TaNbZn4Tl2 (P4/mmm, no. 123) (2/2 superlattice) was studied in DFT-PBEsol, where its mean atomic volume equals 16.8 Å³/atom.
Within DFT-PBEsol, Ag2InGaO4 (P2/c, no. 13) (2/2 superlattice) is found to have a mean atomic volume of 13.2 Å³/atom.
Within PET-MAD-S 1.6 (machine-learned potential), B2 RhGa (Pm-3m, no. 221) is found to have a mean atomic volume of 13.5 Å³/atom. As measured, it has a volume of 13.55 Å³/atom (diffraction).
Within PET-OMat-S (machine-learned potential), PdNiGe (P4/nmm, no. 129) is found to have a mean atomic volume of 13.8 Å³/atom.
MgMnSe2 (P4/nmm, no. 129) (4/4 superlattice) was studied in DFT (r2SCAN) (remark: not the ground state), where its mean atomic volume equals 20.4 Å³/atom.
AgCuCdSnSe2S2 (P-4, no. 81) (2/2 superlattice) was studied in DFT-PBEsol, where its mean atomic volume equals 23.8 Å³/atom.
Within DFT (r2SCAN), RbCs2Cu3P2 (R-3m, no. 166) is found to have a mean atomic volume of 28.3 Å³/atom.
VAu2 (Immm, no. 71) was studied in DFT-PBEsol, where its mean atomic volume equals 15.9 Å³/atom. Experiment gives VAu2 (Cmcm) a volume of 15.93 Å³/atom (diffraction).
Within hybrid DFT (HSE06), full-Heusler Fe2TiSi is found to have a mean atomic volume of 11.1 Å³/atom.
Zn4S2TeSe (I-4, no. 82) (1/1 superlattice) was studied in PET-OMat-S (machine-learned potential), where its mean atomic volume equals 23.2 Å³/atom.
Within PET-MAD-S 1.6 (machine-learned potential), rock-salt zirconium carbide is found to have a mean atomic volume of 13.2 Å³/atom. When it is measured, the volume is 12.98 Å³/atom (298 K, diffraction).
Within optPBE-vdW, ScInTe2 (P-3m1, no. 164) (3/3 superlattice) is found to have a mean atomic volume of 31.3 Å³/atom.
Within HISS, TiAg (Pmma) (remark: doubtful) is found to have a mean atomic volume of 17.6 Å³/atom. As measured, TiAg (P4/mmm) has a volume of 17.17 Å³/atom (diffraction).
Within DFT-PBEsol, Ag4SbBi (F-43m) is found to have a mean atomic volume of 20.4 Å³/atom.
Within DFT-PBEsol, Rb2ZrI3Br3 (R3m, no. 160) (1/1 superlattice) is found to have a mean atomic volume of 38.0 Å³/atom.
zinc-blende GeC (F-43m) was studied in AFQMC, where its mean atomic volume equals 11.9 Å³/atom.
Within DFT-PBEsol, KNaYb2Se4 (P-6m2, no. 187) (1/1 superlattice) is found to have a mean atomic volume of 25.8 Å³/atom.
Within DFT-PBEsol, CrFeNi8 (P4/n) (2 + 2 superlattice) (remark: doubtful) is found to have a mean atomic volume of 10.5 Å³/atom.
HfZrNi2Si4 (P4mm, no. 99) was studied in DFT (r2SCAN), where its mean atomic volume equals 15.0 Å³/atom.
BeMgCdSSe2 (Pmn21) (2 + 2 superlattice) was studied in DFT-PBEsol, where its mean atomic volume equals 22.2 Å³/atom.
Within DFT (LDA), KAgBr2 (Pmmm, no. 47) (3/3 superlattice) is found to have a mean atomic volume of 26.9 Å³/atom.
Within DFT-PBEsol, TaSbRh6 (P4/mmm, no. 123) (2/2 superlattice) is found to have a mean atomic volume of 14.6 Å³/atom.
Tl2Al2P2SbAs (Pmm2) (1 + 1 superlattice) was studied in DFT-PBEsol, where its mean atomic volume equals 26.5 Å³/atom.
Au8CuAgIn2 (Pmmm, no. 47) (1/1 superlattice) was studied in DFT (r2SCAN), where its mean atomic volume equals 17.7 Å³/atom.